Simulation summary

We ran PET-OMAD-S (machine-learned potential) on Nb₂P₃Ta [#164] and found that its formation enthalpy is -0.62 eV atom⁻¹.
We ran PBEsol+U on ordered Hf₀.₂₅Zr₀.₂₅Ti₀.₅O₂ [#21] (+1.5% (001) biaxial strain) and found that its average volume per atom is 12.9 A^3/atom.
We ran DFT (PBE) on a sheet of Sb₂SeTe₂ (+1% uniaxial strain along the shortest lattice vector) (remark: doubtful) and found that its hole effective mass (harmonic mean over directions) is 0.235 m0.
We ran EAM (force field) on Co2Cu2Al [I4/mmm] and found that its average volume per atom is 12.4 A^3/atom.
When ordered Ge₀.₂Si₀.₈C [#156] (under biaxial strain of +1% in the (0001) plane, other dimensions fixed) is calculated with DFT (PBEsol), the CBM effective mass is 0.34 m0.
When O₂Si [#56] (+3% (100) biaxial strain) is calculated with r2SCAN meta-GGA, the average volume per atom is 14.0 A^3/atom. In the lab, unstrained O2Si (P3221) shows a volume of 12.56 Å³/atom (298 K, diffraction).
We ran PET-MAD-S 1.6 (machine-learned potential) on GaAlN2 [P3m1] (+3% biaxial strain in the (0001) plane) and found that its average volume per atom is 11.4 A^3/atom.
When Co₆NiPt [#187] is calculated with DFT-LDA, the magnetic moment per atom is 1.36 μB/atom.
When ordered InAs₀.₂₅Sb₀.₇₅ [#156] is calculated with DFT (PBEsol), the a-axis lattice constant is 4.525 Å, the c-axis lattice parameter is 14.89 Å, the mass density is 5.659 g cm⁻³ and the mean nearest-neighbour (NN) spacing is 2.750 Å.
We ran DFT (PBEsol) on AgGeHf [#189] (at 2 GPa) and found that its a-axis lattice constant is 6.732 Å, its c-axis lattice parameter is 3.956 Å, its mass density is 11.52 g cm⁻³, its mean nearest-neighbour (NN) spacing is 2.640 Å and its mean distance d_avg of the 12 nearest atoms from the Ag site is 2.895 Å.
We ran WC on ordered Sc₀.₅In₀.₅N [#166] and found that its hole effective mass (harmonic mean over directions) is 0.402 m0.
We ran DFT (PBEsol) on CuScCr2Se6 [R3] and found that its average volume per atom is 19.2 A^3/atom.